Task: estimate the PET-OMat-S (machine-learned potential) result for Co2RuSi2 in I4/mmm, #139 (biaxially strained by +1% in the (001) plane).
Answer: volume 12.5 Å³/atom

Task: estimate the HSE06 result for Sr4SeS2Te in Pmmm.
Answer: density 4.165 g/cm³, mean distance to the nearest neighbour 3.098 Å, lattice constant a 4.428 Å, lattice constant b 6.294 Å, lattice constant c 8.884 Å and mean distance from the Sr site to its 6 nearest neighbours 3.140 Å

Q: What does HSE06 give for In2Al2PAs3 in Cm (on the lattice of Ga2Al2PAs3)?
A: The computed band gap is 1.59 eV.

Task: estimate the r2SCAN result for SnSi2Ge2O9 in C2.
Answer: static dielectric constant 18.0

Q: What does PBEsol give for K2GeMoN4 in I-4, #82 (remark: without LO-TO splitting)?
A: The highest zone-center phonon frequency is 1008 cm-1.

Q: What does HSE12s give for GaIn3N3As in P3m1, #156 (remark: without LO-TO splitting)?
A: The highest zone-center phonon frequency is 634 cm-1.

Q: What does PBEsol give for YAlGe in Cmcm, #63?
A: The volume is 21.7 Å³/atom.
Experiment gives it a volume of 20.31 Å³/atom (diffraction).

Task: estimate the SevenNet-0 (machine-learned potential) result for Sb2TlO4F in C2/m, #12 (remark: without LO-TO splitting).
Answer: highest zone-center phonon frequency 523 cm-1

Task: estimate the r2SCANh result for PbS2 in Pnnm, #58.
Answer: computed smallest direct gap 1.763 eV

Task: estimate the PBEsol result for Lu2CN2O2 in P63/mmc.
Answer: long-wavelength refractive index (mean over directions) 2.061 and birefringence (extraordinary less ordinary index) 0.336

Task: estimate the PBEsol+SOC result for rock-salt GeC in Fm-3m.
Answer: density of states within about 0.2 eV of the Fermi level 0.421 states/eV per atom and mean Fermi velocity 6.921 10⁵ m/s

Q: What does HSE06 give for Zr2WN3 in C2/m, #12?
A: The density of states within about 0.4 eV of the Fermi level is 0.279 states/eV per atom.

Task: estimate the r2SCAN+D3(BJ) result for SiBr2Cl in C2/m, #12 (pressure: 1 GPa).
Answer: volume 29.4 Å³/atom

Task: estimate the PBEsol result for ordered In0.2Al0.8As0.8Sb0.2 in I-4m2, #119.
Answer: elastic constant C13 49.12 GPa, elastic constant C33 92.89 GPa, elastic constant C44 43.52 GPa, Poisson's ratio (Hill average) 0.276, Vickers hardness (empirical estimate) 5.115 GPa and longitudinal speed of sound in a polycrystal 5.064 km/s

Q: What does PBEsol+U+SOC give for CdBe3STe3 in R3m, #160?
A: The volume is 22.6 Å³/atom.

Task: estimate the PBEsol result for Co3Ga in Fm-3m, #225 (remark: doubtful; without LO-TO splitting).
Answer: highest zone-center phonon frequency 266 cm-1

Q: What does PET-OMat-S (machine-learned potential) give for CaCo2Si2 in I4/mmm, #139?
A: The volume is 15.0 Å³/atom.

Q: What does PBEsol give for ordered Cs0.5K0.5F in R-3m, #166 (using the RbKF2 cell parameters)?
A: The computed smallest direct gap is 6.037 eV.

Q: What does r2SCAN give for Mo3WO12 in P1?
A: The mean electronic relative permittivity is 5.421 and the long-wavelength refractive index (mean over directions) is 2.328.

Task: estimate the PET-OMAD-S (machine-learned potential) result for TiPtAl5 in P4/mmm, #123.
Answer: bulk modulus 114 GPa

Task: estimate the Hartree-Fock result for ordered Mg0.75Zn0.25O in Pmm2, #25 (biaxially strained by +3% in the (001) plane).
Answer: computed smallest direct gap 12.75 eV

Task: estimate the GFN1-xTB (tight binding) result for In3P2As in Imm2, #44.
Answer: bulk modulus 62 GPa

Q: What does PBEsol give for TiAgGa2 in P4/mmm, #123?
A: The elastic constant C13 is 93.65 GPa, the elastic constant C33 is 176.8 GPa, the elastic constant C44 is 64.78 GPa, the Poisson's ratio (Hill average) is 0.298, the longitudinal speed of sound in a polycrystal is 4.986 km/s and the transverse speed of sound in a polycrystal is 2.672 km/s.

Q: What does PBEsol give for MnRh2Al3 in P4/mmm, #123 (biaxially strained by -0.75% in the (001) plane)?
A: The density of states within about 0.2 eV of the Fermi level is 0.469 states/eV per atom, the spin polarisation near the Fermi level is -57.54 %, the largest spin moment on one atom is 1.754 μB, the energy relative to the unstrained cell is 1.305 meV/atom and the mean in-plane stress, positive in tension is -2.542 GPa.